Crystal; Symmetry; System; Functional; Remark; Result; expt.
rhombohedral ordered PbTe0.5S0.5; R-3m, no. 166; -; DFT (PBEsol); -; volume 29 Å³ per atom; -
W2Mo2BP; P21; +0.5% uniaxial strain along [100]; DFT (PBEsol); -; volume 14 Å³ per atom; -
monoclinic NaLaScNbO6; C2/m, no. 12; -; DFT (PBEsol); -; calculated band gap 3.1 eV; -
monoclinic Ga2Al5As7; C2, no. 5; (100) plane strained biaxially by -1.5%; PBE0@PBE; -; calculated band gap 2.6 eV; -
rhombohedral GaAl3As3Sb; R3m, no. 160; -; DFT (r2SCAN); -; bulk modulus 68 GPa; -
trigonal GaAlBN3; P3m1, no. 156; at a pressure of 3 GPa; DFT (PBEsol); -; calculated band gap 2.8 eV; -
trigonal Cu2CdSnO4; P312, no. 149; (10-10) plane strained biaxially by +2%; DFT (PBEsol); -; volume 14 Å³ per atom; -
cubic BaSnO3; Pm-3m; -0.75% uniaxial strain along [110]; PBE+rVV10L; -; "energy relative to the unstrained cell 0.655 meV/atom; uniaxial stress, positive in tension -1.762 GPa"; -
beta-Si3N4; -; relaxed from P63; revPBE+D3(BJ); doubtful: it includes the strain energy of another functional's geometry; formation energy -1.2 eV per atom; formation enthalpy = -828 kJ/mol (powder, 298.15 K, fluorine combustion calorimetry)
tetragonal TaSiGe2; P-4m2, no. 115; -; DFT-LDA; doubtful: the cell isn't fully relaxed; formation energy 0.7 eV per atom; -
R8 Si; R-3, no. 148; ε_[0001] = -0.5%, uniaxial; PET-OMAD-S (machine-learned potential); -; "energy relative to the unstrained cell 0.203 meV/atom; uniaxial stress, positive in tension -0.687 GPa"; -
trigonal ordered Ge0.25Si0.75; P3m1, no. 156; +2% equibiaxial strain in (10-10), other strain components zero; DFT-LDA; -; "energy relative to the unstrained cell 11.20 meV/atom; mean in-plane stress, positive in tension 4.278 GPa"; -
rhombohedral WS2; -; -3.6% equibiaxial strain in (0001), other strain components zero; HSE06@PBE; -; calculated smallest direct gap 2.788 eV; unstrained WS2 (3R, R3m): smallest direct gap = 2.06 eV (77 K, A exciton transition energy, exciton binding not added)
hcp Sc; -; -; DFT (PBE); -; lowest optical phonon at the zone centre (negative if imaginary) 133.0 cm⁻¹; -
trigonal Pb2ZnSeTe2; P-3m1, no. 164; -; DFT (PBE); -; formation energy -0.4 eV per atom; -
Sn2Si6C7Ge; P3m1; -3% biaxial strain in the (0001) plane, other dimensions held; DFT (PBEsol); -; "mean distance to the nearest neighbour 1.914 Å; shortest distance from Si to its first shell of neighbours 1.828 Å; longest distance from Si to its first shell of neighbours 1.922 Å"; -